Calculated properties

Task: estimate the DFT-PBEsol result for SrCo2P2 (I4/mmm) (+1.6% uniaxial strain along [001], other dimensions held).
Answer: density of states within about 0.2 eV of the Fermi level 0.761 states/eV per atom, spin polarisation near the Fermi level 29.58 %, largest spin moment on one atom 0.302 μB and energy relative to the unstrained cell 1.211 meV/atom

Task: estimate the DFT-PBE result for a 2D form of TiReS$_4$.
Answer: density of states within about 0.2 eV of the Fermi level 0.312 states/eV per atom

Task: estimate the rSCAN result for NbAu$_2$ (P6/mmm) (3 GPa).
Answer: density of states within about 0.2 eV of the Fermi level 0.286 states/eV per atom

Q: What does DFT-PBEsol give for HfMoN$_2$ (P$\bar{6}$m2) (biaxially strained by -3% in the (0001) plane)?
A: The density of states within about 0.2 eV of the Fermi level is 0.341 states/eV per atom, the mean Fermi velocity is 4.864 10⁵ m/s, the energy relative to the unstrained cell is 45.16 meV/atom and the mean in-plane stress, positive in tension is -21.21 GPa.

Q: What does DFT-PBEsol give for Sn$_2$Ge$_5$C (P3m1)?
A: The density of states within about 0.2 eV of the Fermi level is 0.253 states/eV per atom.

Task: estimate the DFT-PBE result for In4NAs3 (Pmm2).
Answer: density of states within about 0.2 eV of the Fermi level 0.046 states/eV per atom

Q: What does DFT-r2SCAN give for CsCl-type NiGa?
A: The density of states within about 0.2 eV of the Fermi level is 0.408 states/eV per atom and the mean Fermi velocity is 7.296 10⁵ m/s.

Task: estimate the PBE+D4 result for AuMg3 (P63/mmc) (remark: doubtful).
Answer: density of states within about 0.2 eV of the Fermi level 0.270 states/eV per atom

Q: What does TPSS give for LuWAs$_3$ (R$\bar{3}$c)?
A: The density of states within about 0.2 eV of the Fermi level is 0.607 states/eV per atom.

Task: estimate the DFT (LDA) result for HfVO4 (I-4m2).
Answer: density of states within about 0.2 eV of the Fermi level 0.553 states/eV per atom, spin polarisation near the Fermi level 86.57 % and largest spin moment on one atom 0.843 μB

Q: What does DFT (LDA) give for BaPd$_2$P$_2$ (P4/mmm) (remark: doubtful)?
A: The density of states within about 0.2 eV of the Fermi level is 0.335 states/eV per atom.

Q: What does RPBE give for Hf2Ge (I4/mcm)?
A: The density of states within about 0.2 eV of the Fermi level is 0.383 states/eV per atom.

Task: estimate the DFT-PBEsol result for rock-salt ZnTe (Fm-3m).
Answer: density of states within about 0.2 eV of the Fermi level 0.443 states/eV per atom and mean Fermi velocity 6.470 10⁵ m/s

Q: What does DFT (LDA) give for AuCuSn$_2$ (P$\bar{3}$m1) ([0001] axis strained by +3%, remaining dimensions unchanged)?
A: The density of states within about 0.2 eV of the Fermi level is 0.327 states/eV per atom, the mean Fermi velocity is 11.21 10⁵ m/s and the uniaxial stress, positive in tension is 4.907 GPa.

Task: estimate the DFT-PBEsol result for TiCO$_4$ (Cmmm) (lattice fixed to that of TiSiO$_4$).
Answer: density of states within about 0.2 eV of the Fermi level 0.111 states/eV per atom

Task: estimate the DFT-PBE result for TaNbN (Cm) (+1.6% biaxial strain parallel to (001), zero out-of-plane strain).
Answer: density of states within about 0.2 eV of the Fermi level 0.402 states/eV per atom, energy relative to the unstrained cell 12.87 meV/atom and mean in-plane stress, positive in tension 9.048 GPa

Q: What does DFT-PBEsol give for Zn$_3$Al$_5$ (P2/m) (remark: doubtful)?
A: The density of states within about 0.2 eV of the Fermi level is 0.310 states/eV per atom.

Q: What does DFT-r2SCAN give for Sn$_3$P$_2$ (Pn$\bar{3}$m) (lattice fixed to that of Zn$_3$P$_2$) (remark: doubtful)?
A: The density of states within about 0.2 eV of the Fermi level is 0.339 states/eV per atom.

Q: What does DFT-PBEsol give for ScFeGe (P$\bar{6}$2m)?
A: The density of states within about 0.2 eV of the Fermi level is 1.053 states/eV per atom, the spin polarisation near the Fermi level is -49.60 % and the largest spin moment on one atom is 1.942 μB.
Measurements on it find an ordered moment of 0.53 μB (for Fe, at 4 K, by neutron diffraction, on a single crystal).

Task: estimate the optB88-vdW result for HfTaMoC$_3$ (P3m1).
Answer: density of states within about 0.2 eV of the Fermi level 0.408 states/eV per atom

Q: What does DFT-PBEsol give for CoPdGe$_2$ (P2$_1$) (biaxially strained by -3% in the (001) plane)?
A: The density of states within about 0.2 eV of the Fermi level is 0.509 states/eV per atom, the energy relative to the unstrained cell is 7.865 meV/atom and the mean in-plane stress, positive in tension is -2.856 GPa.

Q: What does DFT (LDA) give for Ta2S5 (Cmmm)?
A: The density of states within about 0.2 eV of the Fermi level is 0.535 states/eV per atom.

Task: estimate the DFT-PBEsol result for PdPtGeSi (Pm) (+2% biaxial strain parallel to (001), zero out-of-plane strain).
Answer: density of states within about 0.2 eV of the Fermi level 0.250 states/eV per atom, energy relative to the unstrained cell 13.00 meV/atom and mean in-plane stress, positive in tension 6.640 GPa

Task: estimate the DFT-r2SCAN result for ordered Ag$_2$Sb$_{0.5}$As$_{0.5}$ (P4mm) (uniaxial [100] strain of +3%).
Answer: density of states within about 0.2 eV of the Fermi level 0.402 states/eV per atom